Computed values

[r2SCAN meta-GGA] HfZr4N4 (#87): shear modulus G = 123 GPa, elastic modulus = 311 GPa
[r2SCAN meta-GGA] α-Ce (#225): shear modulus G = 43 GPa, elastic modulus = 96 GPa [experimental value: shear modulus = 11.2 GPa (at room temperature, by ultrasonic pulse overlap, on a polycrystal); Ce (fcc, Fm-3m): Young's modulus = 30.6 GPa]
[r2SCAN+rVV10] KHf20HTe8 (#1): shear modulus G = 32 GPa, elastic modulus = 80 GPa
[r2SCAN meta-GGA] GaVO4 (C2/m): shear modulus G = 51 GPa, elastic modulus = 139 GPa
[r2SCAN+D4] Li2LaBiTe (R-3m): shear modulus G = 10 GPa, elastic modulus = 27 GPa
[r2SCAN meta-GGA] Sr3La2Pb3 (#193): shear modulus G = 21 GPa, elastic modulus = 52 GPa
[r2SCAN meta-GGA] Ba4LaBiSe4 (#87): shear modulus G = 23 GPa, elastic modulus = 59 GPa
[r2SCAN meta-GGA] SnSiO3 (P2/c): shear modulus G = 34 GPa, elastic modulus = 81 GPa